In experiments on La2CoPtO6 (P21/c), the ordered moment is 2.8 μB (monoclinic double perovskite, for Co, 12 K, neutron powder diffraction).
Q: What does r²SCAN+U give for double perovskite La2CoPtO6?
A: The highest magnetic moment on any atom is 2.56 μB, the magnetization is 0.00 T and the energy of the lowest non-ferromagnetic order relative to the ferromagnetic state is -2.7 meV per magnetic atom.

Q: What does r2SCAN meta-GGA give for MnHg4 [C2/m, No. 12]?
A: The highest magnetic moment on any atom is 4.33 μB, the magnetization is 0.00 T, the absolute spin polarisation at the Fermi level is 0.0 % and the energy of the lowest non-ferromagnetic order relative to the ferromagnetic state is -13 meV per magnetic atom.

Task: estimate the r2SCAN meta-GGA result for ThMoPd6 [P63/mmc].
Answer: highest magnetic moment on any atom 2.12 μB, magnetization 0.22 T, absolute spin polarisation at the Fermi level 76 % and energy of the lowest non-ferromagnetic order relative to the ferromagnetic state 55.8 meV per magnetic atom

Task: estimate the r²SCAN+U result for CoCrF5 [C2/c, No. 15].
Answer: highest magnetic moment on any atom 2.60 μB, magnetization 0.00 T and energy of the lowest non-ferromagnetic order relative to the ferromagnetic state -9 meV per magnetic atom

Task: estimate the r²SCAN+U result for CdNiTc2O6 [R3, No. 146].
Answer: highest magnetic moment on any atom 1.68 μB, magnetization 0.21 T and energy of the lowest non-ferromagnetic order relative to the ferromagnetic state -133 meV per magnetic atom

Q: What does GGA-PBE give for Ta5Te4S4 [F-43m, No. 216]?
A: The highest magnetic moment on any atom is 0.67 μB, the magnetization is 0.10 T, the absolute spin polarisation at the Fermi level is 96 % and the energy of the lowest non-ferromagnetic order relative to the ferromagnetic state is 11 meV per magnetic atom.

Q: What does r²SCAN+rVV10 give for Ca3Mn6NiAs6 [P1, No. 1]?
A: The highest magnetic moment on any atom is 3.98 μB, the magnetization is 0.00 T and the energy of the lowest non-ferromagnetic order relative to the ferromagnetic state is -191 meV per magnetic atom.

Q: What does r²SCAN+U give for LiCuCrF6 [C2, No. 5]?
A: The highest magnetic moment on any atom is 2.35 μB, the magnetization is 0.25 T and the energy of the lowest non-ferromagnetic order relative to the ferromagnetic state is -24 meV per magnetic atom.

Q: What does r²SCAN+rVV10 give for K2GdAlSe4 [I-42m]?
A: The highest magnetic moment on any atom is 6.99 μB, the magnetization is 0.37 T and the energy of the lowest non-ferromagnetic order relative to the ferromagnetic state is 0.0 meV per magnetic atom.

Q: What does r²SCAN+U give for KCrVF6 [I-4m2, No. 119]?
A: The highest magnetic moment on any atom is 3.08 μB, the magnetization is 0.00 T and the energy of the lowest non-ferromagnetic order relative to the ferromagnetic state is -14.5 meV per magnetic atom.

Q: What does r2SCAN meta-GGA give for RbCuHgF6 [Cccm, No. 66]?
A: The highest magnetic moment on any atom is 1.13 μB, the magnetization is 0.00 T and the energy of the lowest non-ferromagnetic order relative to the ferromagnetic state is -80 meV per magnetic atom.

Task: estimate the r²SCAN+U result for Cs3Fe3O2Cl8 [Imm2, No. 44].
Answer: highest magnetic moment on any atom 3.58 μB, magnetization 0.00 T and energy of the lowest non-ferromagnetic order relative to the ferromagnetic state -196 meV per magnetic atom